Simulation summary

Formula	Symmetry	Case	Theory	Result	experimental value
TlAgMgCl6	P312	-	DFT (r2SCAN)	hole mass in the heaviest direction 2.98 mₑ; holes' distance to the next band at their edge 0.00 eV; electrons' least distance to the next band, among the states near their edge 3.57 eV; holes' least distance to the next band, among the states near their edge 0.00 eV; mean hole mass within the layers in r2SCAN 2.98 mₑ	-
Sm3CuSnS7	P63	-	DFT (r2SCAN)	largest coupling of a longitudinal thickness vibration 13.2 %; largest longitudinal piezoelectric strain coefficient 41.1 pC/N; largest longitudinal piezoelectric stress coefficient 1.12 C/m²; largest transverse coefficient e31,f of a clamped film 1.08 C/m²; largest longitudinal piezoelectric voltage coefficient 226.8 mV m/N; largest harvesting figure e31,f²/ε 7.6 GPa	-
Li2AuAlAs2	Ibam	gap: HSE06, wavelength: 589, thickness: 500	r²SCAN+rVV10 with independent particles and HSE06's gap, at long wavelengths	long-wave refractive index by independent particles 3.59; long-wave birefringence by independent particles 0.765	-
NbC (niobium carbide)	P63/mmc, #194	-	DFT (r2SCAN)	width of the hyperbolic range of photon energy 0.00 eV; chroma C* 7; lightness L* 74; redness a* 6; yellowness b* 5; least plasma energy over polarisations 3.69 eV	-
NaAlSiO4	P63, #173	no spin	DFT (r2SCAN)	density 1.87 g/cm³; cohesive energy 5.89 eV/atom	NaAlSiO4 (nepheline, P63): density 2.6 g/cm³ (printed as specific gravity)
BiNbS2	P63/mmc	-	DFT (r2SCAN)	density 6.94 g/cm³; states at Fermi level 0.17 per eV per atom	-
SnClF	Pnma, #62	-	hybrid DFT (HSE06)	calculated band gap 4.26 eV	-
BaCo2Al9	P6/mmm	-	DFT (r2SCAN)	resistivity at 300 K 14.5 μΩ cm	resistivity 16 μΩ cm (hexagonal BaFe2Al9 type, single crystal, along c, 300 K, four-probe resistance)
CuPt-type Ga2SbAs	-	-	DFT (r2SCAN)	net moment 0.00 μB per atom	-
SrSi2	P6/mmm	-	DFT (r2SCAN)	least plasma energy over polarisations 3.29 eV; share of sunlight that a flat surface absorbs 37 %; plasmonic quality −ε1/ε2 at 800 nm 1.94; reflectance at 800 nm 75 %; transmittance of daylight through a film 10 nm thick 69 %; contrast of the reflectance between polarisations at 800 nm 32 points	-
ZrNI	P21/c, #14	-	r²SCAN, of the electrons alone, at long wavelengths	birefringence 0.480; refractive index 2.418	-
TlLaO2 (thallium lanthanum oxide)	R3m, #160	-	DFT (r2SCAN)	density 7.94 g/cm³; energy above competing phases 111 meV/atom; cohesive energy 5.36 eV/atom	-
LiTl2ScCl6 (lithium thallium scandium chloride)	Fm-3m, #225	-	r²SCAN+rVV10	density 4.58 g/cm³; energy above competing phases -9 meV/atom; cohesive energy 3.80 eV/atom	LiTl2ScCl6 (phase not stated): density 4.43 g/cm³ (single crystal, undoped)
Ru-Be compound RuBe3	P63/mmc, #194	-	linear response in r²SCAN	electron-phonon coupling λ 0.75	-
MgMnBr5 (magnesium manganese bromide)	P1, #1	-	r²SCAN+rVV10	net moment 0.00 μB per atom	-
Cs3As5O9	P31m, #157	-	r²SCAN+rVV10	volume 21.7 Å³ per atom	volume 21.95 Å³/atom (diffraction)
TiTaH3 (titanium tantalum hydride)	Pmm2, #25	-	DFT-PBEsol	lowest optical vibration at Γ 195 cm⁻¹; highest vibration at Γ, without the longitudinal shift 1541 cm⁻¹; frequency of H in step with its own copies 1304 cm⁻¹	-
Na-Sr-Tl compound Na2Sr2Tl	I4/mmm, #139	-	DFT-PBEsol	energy of formation -0.20 eV per atom	-
Na5TiN3 (sodium titanium nitride)	P-62m, #189	-	DFT (r2SCAN)	energy of formation -0.15 eV per atom	-
Bi4Te2O9Br2	P4mm	-	r²SCAN+rVV10	lowest optical vibration at Γ -40 cm⁻¹; highest vibration at Γ, with the longitudinal shift 771 cm⁻¹	-
layered perovskite LiLaTiO4	-	-	DFT (r2SCAN)	density 4.98 g/cm³; energy above competing phases 23 meV/atom; cohesive energy 6.39 eV/atom	-
Ca4Pd7Ge6 (calcium palladium germanide)	Im-3m, #229	-	DFT (r2SCAN)	calculated band gap 0.00 eV	-
InCl	Cmcm	-	optB86b-vdW	volume 28.8 Å³ per atom	InCl (P213): volume 29.56 Å³/atom (diffraction)
BaAu2Sc2O5 (barium gold scandium oxide)	P4/mmm, #123	-	DFT (r2SCAN)	volume 14.8 Å³ per atom	-